DFT results

DFT (PBE) run on Hf3W2Si3 in P63/mcm finished: volume = 16.7 Å³/atom
r2SCAN meta-GGA run on Eu2BiAs in R-3m finished: volume = 31.7 Å³/atom
r²SCAN+rVV10 run on Tl2PbCdSe4 in I-42m finished: volume = 28.1 Å³/atom
r2SCAN meta-GGA run on KAuF2 in I41/amd finished: volume = 19.7 Å³/atom
r2SCAN meta-GGA run on CrSi2 in Cccm, no spin finished: volume = 11.6 Å³/atom; vs lab value: CrSi2 (P6422): volume = 12.02 Å³/atom (diffraction)
DFT (PBE) run on B2 FeCo finished: volume = 11.5 Å³/atom; vs lab value: volume = 11.66 Å³/atom (diffraction)
r2SCAN meta-GGA run on LiLuO2 in C2/m finished: volume = 11.8 Å³/atom
r2SCAN meta-GGA run on Na4UO5 in I4/m finished: volume = 13.0 Å³/atom
r2SCAN meta-GGA run on lutetium hydroxide (Lu(OH)3) in Cc finished: volume = 9.5 Å³/atom
HSEsol run on FrCs2Cd3As3 in P-62m finished: volume = 34.1 Å³/atom
r2SCAN meta-GGA run on MoOsIr in P2/m finished: volume = 14.5 Å³/atom
DFT (PBE) run on Yb3SbN in Pm-3m finished: volume = 22.0 Å³/atom
r2SCAN meta-GGA run on Ta2GaC MAX phase in P63/mmc finished: volume = 14.2 Å³/atom
DFT (PBE) run on SrBiO2Br in P21/m finished: volume = 23.9 Å³/atom; vs lab value: SrBiO2Br (Cmcm): volume = 20.88 Å³/atom (diffraction)
r2SCAN meta-GGA run on Nb3PdH3 in P4/mmm finished: volume = 10.7 Å³/atom
r²SCAN+rVV10 run on Zr3Pd3Bi4 in I-43d finished: volume = 22.0 Å³/atom